Computed values

We ran HSE06 on the point defect v_As⁰ (next to 6 Hf) in Hf₃VC₂As₂ in P3m1 (32 atoms/cell) and found that its electronic DOS in a window of about ±0.4 eV centered on the Fermi energy is 0.309 states/eV per atom. When CsCu₄S₃ in P4/mmm is calculated with LDA, the electronic DOS in a window of about ±0.4 eV centered on the Fermi energy is 0.504 states/eV per atom. We ran LDA+SOC on LiPtSn in F-43m and found that its electronic DOS in a window of about ±0.4 eV centered on the Fermi energy is 0.466 states/eV per atom. We ran r²SCAN+SOC on SrRh₂SiAs in I4mm and found that its electronic DOS in a window of about ±0.4 eV centered on the Fermi energy is 0.509 states/eV per atom. As measured, Ni2Mo3O8 (P63mc) has an ordered moment of 1.1 μB (hexagonal, polar honeycomb M2Mo3O8 type, single crystal, for Ni, 2 K, single-crystal neutron diffraction). We ran r²SCAN on Ni₂Mo₃O₈ in P6₃mc (remark: doubtful: a label or description may not fit the structure that was computed) and found that its electronic DOS in a window of about ±0.4 eV centered on the Fermi energy is 0.262 states/eV per atom, its spin polarisation of the electronic states near the Fermi level is -63.56 % and its largest local spin magnetic moment μ_spin is 1.647 μB. When Ca₂HfIr₃ in P6₃/mmc is calculated with r²SCAN, the electronic DOS in a window of about ±0.4 eV centered on the Fermi energy is 0.614 states/eV per atom. We ran PBEsol on Y₂AgCu₄Ga₃ in C222 and found that its electronic DOS in a window of about ±0.4 eV centered on the Fermi energy is 0.545 states/eV per atom. When the point defect Y_V (12-fold site) in V₃B₂ in P4/mbm (1 out of 18) is calculated with HSE06, the electronic DOS in a window of about ±0.4 eV centered on the Fermi energy is 0.340 states/eV per atom. When the point defect Ga_Si in U₄Re₇Si₆ in Im-3m (1 out of 12) is calculated with HSE06, the electronic DOS in a window of about ±0.4 eV centered on the Fermi energy is 0.482 states/eV per atom. When Ti₄Co₇Ge₆ in Im-3m is calculated with HISS, the electronic DOS in a window of about ±0.4 eV centered on the Fermi energy is 0.660 states/eV per atom. We ran PBEsol on Sc₂Ni₂GaSi in C2/m and found that its electronic DOS in a window of about ±0.4 eV centered on the Fermi energy is 0.732 states/eV per atom and its E_mix (ref. ScNiGa and ScNiSi, both Imma) is 8.529 meV per atom. We ran r²SCAN on the point defect Cd_Cu in BaLaCuO₄ in I4mm (1 out of 5) (remark: doubtful: the average over energy may be far from the value at the Fermi level itself, and can even change the other way) and found that its electronic DOS in a window of about ±0.4 eV centered on the Fermi energy is 0.264 states/eV per atom. We ran r²SCAN+rVV10 on the point defect Cd_Mg (site 2 of 3) in CaMg₅Pt₆ in Cmmm (1 out of 15) and found that its electronic DOS in a window of about ±0.4 eV centered on the Fermi energy is 0.231 states/eV per atom. We ran r²SCAN on a neutral Ge-on-Si antisite (next to 1 Ge and 3 Si) in SnSiGe2 in P3m1 (32-atom cell) (remark: doubtful) and found that its electronic DOS in a window of about ±0.4 eV centered on the Fermi energy is 0.154 states/eV per atom. We ran PBEsol on the point defect v_B⁰ (3-fold site) in VB₃ in C2/m (24 atoms/cell) and found that its electronic DOS in a window of about ±0.4 eV centered on the Fermi energy is 0.277 states/eV per atom. When a neutral Co vacancy in CoPt2Ni2 in R3m (35-atom cell) is calculated with SOGGA, the electronic DOS in a window of about ±0.4 eV centered on the Fermi energy is 1.371 states/eV per atom, the spin polarisation of the electronic states near the Fermi level is -55.39 %, the total spin magnetic moment of the cell is 24.13 μB and the largest local spin magnetic moment μ_spin is 1.924 μB.